Calculated properties

According to r²SCAN, K2NiF4-type strontium orthotitanate has a V/N of 13.6 A^3/atom. Experiment gives Sr2TiO4 (I4/mmm) a volume of 13.58 Å³/atom (diffraction).
At the PET-OMAD-S+D3(BJ) (machine-learned potential) level, TiSiC2 [P63mc] shows a V/N of 11.4 A^3/atom.
At the MACE-MPA-0 (machine-learned potential) level, Sc$_{6}$O [P-31m] (under 1 GPa) shows a V/N of 20.4 A^3/atom.
At the r²SCAN level, LiZn$_{2}$GaPb [I-4m2] shows a V/N of 21.2 A^3/atom.
At the PBEsol level, AlInSbBi [Pmm2] shows a V/N of 33.2 A^3/atom.
According to MS0, SrNi2Zn3 [P6/mmm] has a V/N of 16.3 A^3/atom.
At the SevenNet-0 (machine-learned potential) level, Sr4As [Pm-3m] shows a V/N of 48.2 A^3/atom.
According to PBEsol, In$_{7}$P$_{2}$As$_{2}$Sb$_{3}$ [R3m] (+1.2% [0001] uniaxial strain) has a V/N of 30.2 A^3/atom.
At the r²SCAN level, InGa$_{3}$Al$_{2}$P$_{6}$ [P3m1] shows a V/N of 21.2 A^3/atom.
According to HSE06, molybdenum diboride [Pmmn] has a V/N of 9.4 A^3/atom. In experiments on MoB2 (P6/mmm), the volume is 8.27 Å³/atom (diffraction).
According to B3PW91, BSi2As [I-42d] has a V/N of 16.2 A^3/atom.
According to MS-PBEl, TaNiGa [F-43m] (biaxial ε$_{∥}$ = -2%, (001) plane) has a V/N of 14.9 A^3/atom.
According to PBEsol, CaLaAu$_{2}$ [Fm-3m] has a V/N of 24.3 A^3/atom.
According to r²SCAN, BaHBrCl [Pm] (under 4 GPa) has a V/N of 24.4 A^3/atom.
According to MS1, NaLi$_{2}$BrI$_{2}$ [I4/mmm] (under 2 GPa) has a V/N of 25.2 A^3/atom.
According to PET-OMat-S (machine-learned potential), CsYTlInI6 [R3] has a V/N of 51.7 A^3/atom.
At the PET-MAD-S 1.6 (machine-learned potential) level, ordered CdS$_{0.8}$Te$_{0.2}$ [R3m] shows a V/N of 27.1 A^3/atom.
According to HSE06, Al4InNAs4 [Imm2] has a V/N of 20.9 A^3/atom.
At the LDA level, ZrNbCGe [P-3m1] shows a V/N of 14.9 A^3/atom.
At the r²SCAN level, La$_{3}$Zn$_{2}$Sn$_{2}$ [Immm] shows a V/N of 28.7 A^3/atom.
According to GFN1-xTB (tight binding), CuPt-ordered In$_{0.5}$Al$_{0.5}$P has a V/N of 23.8 A^3/atom.
At the r²SCAN level, KBiSSe [R3m] shows a V/N of 28.9 A^3/atom.
At the PBEsol level, ScZr3Ga2 [P-4m2] shows a V/N of 20.0 A^3/atom.
According to r²SCAN, ordered CaS$_{0.5}$Te$_{0.5}$ [R3m] has a V/N of 37.2 A^3/atom.